First-principles data

We ran HSE on alpha-Zn$_{3}$P$_{2}$ and found that its atomic volume is 19 Å³ per atom. Experiment gives Zn3P2 (P42/nmc) a volume of 18.59 Å³/atom (diffraction). When TeO in P42/mmc is calculated with r²SCAN, the atomic volume is 19 Å³ per atom.